Calculated properties

GGA-PBEsol run on Ag₃MnF₇ [Cm, no. 8] finished: volume = 13.8 Å³ per atom
r2SCAN+rVV10+SOC run on SrSnO₃ [P6₃mc, no. 186], external pressure of 15 GPa finished: volume = 13.1 Å³ per atom [lab value: SrSnO3 (Pnma) at ambient pressure: volume = 13.07 Å³/atom (diffraction)]
GGA-PBEsol run on RbVS₂ [R3̄m, no. 166] finished: volume = 20.9 Å³ per atom
r2SCAN+D3(BJ) run on Ti₂PtTe₆ [C2/m, no. 12], external pressure of 6 GPa finished: volume = 24.5 Å³ per atom